First-principles data

yttrium tantalum oxide YTaO$_4$ (space group P$\bar{4}$m2, No. 115), under 9 GPa pressure by DFT-PBE → computed smallest direct gap 2.901 eV; vs measured: YTaO4 (C2/c) at ambient pressure: optical gap = 5.0 eV (single crystal, absorption edge from Tauc plots of polarized transmittance)